DFT results

formula, space group, case, functional, volume [Å³ per atom], experiment
Cu3NiV12, #139, -, r²SCAN+rVV10, 13, -
ordered Mg0.5Zn0.5O, #166, -, r2SCAN, 10, -
C10H16N4O4, #14, at 1 GPa, r²SCAN+D3(BJ), 9, "C10H16N4O4 (P21/c) at ambient pressure: volume = 8.65 Å³/atom (100 K, diffraction)"
Ba2SnZn7, #115, -, PET-OMat-S (machine-learned potential), 24, -
CoInMn, #107, -, PBEsol, 14, -
GeSb2Se2Te2, #166, at 2 GPa, MACE-MPA-0 (machine-learned potential), 26, -
N3Ti2Y, #139, +2% biaxial strain in the (001) plane, PBEsol, 11, -
BaSiZn2, #160, -, BEEF-vdW, 25, -
At2Cl2Cs2Pb, #139, -, PBEsol, 44, -
Mg3Nb6O11, #164, +1.5% biaxial strain in the (10-10) plane, PBEsol, 12, unstrained Mg3Nb6O11 (P-3m1): volume = 11.80 Å³/atom (diffraction)
GeNi9Pt2, #139, I4/mmm order with 56% unlike pairs, SevenNet-l3i5 (machine-learned potential), 12, -
Pt10NiPd, P2/m, -, PET-OMat-S (machine-learned potential), 15, -
MnNa2O4Sn, #10, spins ferromagnetic, PBEsol, 12, -
AlTa4W5, #123, -, PBEsol, 16, -
C15H26O3S, #1, at 1.5 GPa, r²SCAN+D3(BJ), 7, "C15H26O3S (P1) at ambient pressure: volume = 8.56 Å³/atom (293 K, diffraction)"
AlGaHf6P, #174, -, HSEsol, 19, -
Nb2Si2Ti, #127, -, PBEsol, 15, -
As4GeS8, #216, at 4.5 GPa, PBEsol, 20, -
Hf2N4VZr, #47, at 9 GPa, r2SCAN, 11, -
ordered Ga0.6Al0.4P0.8Sb0.2, #8, -, GFN1-xTB (tight binding), 23, -
ordered Mg0.5Zn0.5In2Se4, #160, -, r2SCAN, 26, -
HfNbN, P4/nmm, -, vdW-DF-cx, 14, -
Al3Hf2Ti2, #191, -, SevenNet-l3i5 (machine-learned potential), 18, -
CsNa2Se4V, #121, -, AM05, 32, -